Simulation summary

crystal	space group	system	functional	remark	result	lab value
Mg₂SnSiAs₄	I4̄	-	RS-DDH	-	computed widest gap near the Fermi level 1.723 eV; computed gap between filled and empty levels 1.723 eV	-
barium bismuth fluoride (BaBi₂F₁₂)	P1̄	neutral point defect V_F (site 5 of 6), 30-atom cell	HSE06+D3(BJ)	doubtful: a label or description may not fit the structure that was computed	computed widest gap near the Fermi level 3.524 eV; computed gap between filled and empty levels 1.743 eV	-
scandium gold oxide (ScAuO₃)	Cmmm	-	HSE06	-	computed widest gap near the Fermi level 2.352 eV; computed gap between filled and empty levels 2.352 eV	-
trirutile Ta₂VO₆	-	point defect Hf_V, 1 in 4	PBEsol0	not the ground state	computed widest gap near the Fermi level 1.076 eV; computed gap between filled and empty levels 1.076 eV; net spin moment of the cell 11 μB; largest spin moment on one atom 2.313 μB	-
ZnSe (zinc monoselenide)	R3m	-	DD-r²SCANH	-	computed widest gap near the Fermi level 2.866 eV; computed gap between filled and empty levels 2.866 eV	ZnSe (F-43m): band gap 2.7 eV (bulk)
SrCaTe4	P4/nbm	neutral Ca-on-Te antisite, 24-atom cell	r²SCAN0	-	computed widest gap near the Fermi level 1.788 eV; computed gap between filled and empty levels 1.788 eV	-
Be3ZnTe4	P-43m	Ga substituting for Be, 1 in 12	DD-r²SCANH	-	computed widest gap near the Fermi level 1.654 eV; computed gap between filled and empty levels 0.000 eV	-
orthorhombic CaGe₂O₅	-	point defect As_O (site 1 of 4), 1 in 20	HSE06	doubtful	computed widest gap near the Fermi level 1.017 eV	-
potassium barium bismuth oxide (KBa₄Bi₃O)	Fmmm	point defect Eu_Ba, 1 in 16	CAM-B3LYP	doubtful	computed widest gap near the Fermi level 3.758 eV	-
indium gallium aluminum nitride (In₃Ga₂AlN₆)	R3	-	HSE06	-	computed widest gap near the Fermi level 1.706 eV; computed gap between filled and empty levels 1.706 eV	-
cadmium indium selenide (CdIn₇Se₈)	P6̄m2	close pair	r²SCAN+D4	-	computed widest gap near the Fermi level 0.808 eV; computed gap between filled and empty levels 0.808 eV	-
InGa7P2As6	Cmm2	neutral As vacancy (site 2 of 3), 32-atom cell	CAM-B3LYP	doubtful: a missing or small moment may come from starting with too little spin, or none	computed widest gap near the Fermi level 0.617 eV; computed gap between filled and empty levels 0.000 eV; net spin moment of the cell 0.000 μB; largest spin moment on one atom 0.000 μB	-
Ga2Al5As7	Imm2	-	HISS	-	computed widest gap near the Fermi level 2.276 eV; computed gap between filled and empty levels 2.276 eV	-
lanthanum bismuth oxide (La₃BiO₆)	R3̄	point defect Sr_La, 1 in 12	HSE06	-	computed widest gap near the Fermi level 2.465 eV; computed gap between filled and empty levels 1.129 eV; net spin moment of the cell 1 μB; largest spin moment on one atom 0.141 μB	-
LuVO₄ (lutetium vanadate)	C2/c	-	HSE06	-	computed widest gap near the Fermi level 4.331 eV; computed gap between filled and empty levels 4.331 eV	LuVO4 (I41/amd): band gap 3.87 eV (luminescence excitation spectra)
barium gadolinium gold selenide (BaGdAuSe₃)	Cmcm	-	HSE06	doubtful: the step to a band edge, which was taken from another method's bands, may not hold here	computed widest gap near the Fermi level 1.976 eV; computed gap between filled and empty levels 1.976 eV	-
potassium sodium rhodium fluoride (K₂NaRhF₆)	Fm3̄m	point defect Ir_Rh, 1 in 4	HSE06	-	computed widest gap near the Fermi level 3.648 eV; computed gap between filled and empty levels 3.648 eV	-
Sr₂Cu₂ZnO₂S₂	I4/mmm	point defect Cl_S, 10% Cl	PBEsol	-	computed widest gap near the Fermi level 0.649 eV; computed gap between filled and empty levels 0.000 eV	undoped Sr2Cu2ZnO2S2 (I4/mmm): band gap 2.7 eV
Rb₄CuSi₂O₇	P1̄	neutral point defect V_Rb (11-fold site), 28-atom cell	HSE06	doubtful	computed widest gap near the Fermi level 3.194 eV	-
BaV3O8	P21/m	S substituting for O (site 3 of 6), 1 in 32	PBEsol	-	computed widest gap near the Fermi level 1.276 eV; computed gap between filled and empty levels 0.079 eV	-
Li₂Ba₂SbBi	P6̄m2	-	HSE06	-	computed widest gap near the Fermi level 1.185 eV; computed gap between filled and empty levels 1.185 eV	-
Zn2OS	I-42d	Se substituting for O, 1 in 10	PBEsol	-	computed widest gap near the Fermi level 1.094 eV; computed gap between filled and empty levels 1.094 eV	ZnO0.5S0.5 (alloy): band gap 2.6 eV (film)
GaS	R-3m	Ir substituting for Ga, 1 in 14	r²SCAN+D3(BJ)	-	computed widest gap near the Fermi level 0.782 eV; computed gap between filled and empty levels 0.782 eV	GaS (3-layer polytype, R-3m): band gap 2.55 eV (film, room-temperature photoluminescence)
LiN₃ (lithium azide)	C2/m	-	HSE06	-	computed widest gap near the Fermi level 5.064 eV; computed gap between filled and empty levels 5.064 eV	-
strontium calcium copper arsenide (SrCaCu₂As₂)	P3̄m1	-	HSE06	-	computed widest gap near the Fermi level 0.539 eV; computed gap between filled and empty levels 0.539 eV	-
sodium strontium lanthanum fluoride (NaSrLaF₆)	P3	-	HSE06	-	computed widest gap near the Fermi level 9.513 eV; computed gap between filled and empty levels 9.513 eV	-
LaCoN3	P-1	neutral N vacancy (4-fold site), 30-atom cell	r2SCAN	-	computed widest gap near the Fermi level 0.314 eV; computed gap between filled and empty levels 0.314 eV	-
Cs2HgI4	P21	Se substituting for I (site 3 of 4), 1 in 16	HSE06	doubtful	computed widest gap near the Fermi level 1.349 eV	-
haydeeite (MgH₆Cu₃O₆Cl₂)	-	-	HISS	doubtful	computed widest gap near the Fermi level 4.909 eV	-
delafossite copper(I) gallium oxide	R3̄m	point defect Au_Ga, 14.3% Au	PBEsol+SOC	-	computed widest gap near the Fermi level 0.348 eV; computed gap between filled and empty levels 0.348 eV	undoped CuGaO2 (R-3m): band gap 2.55 eV (powder, optical absorption)
alpha-CuP₂O₄H₄	-	-	SCAN0	doubtful	computed widest gap near the Fermi level 6.083 eV	-
HfFeIrGa intermetallic	F4̄3m	-	HSE06	-	computed widest gap near the Fermi level 1.111 eV; computed gap between filled and empty levels 1.111 eV	-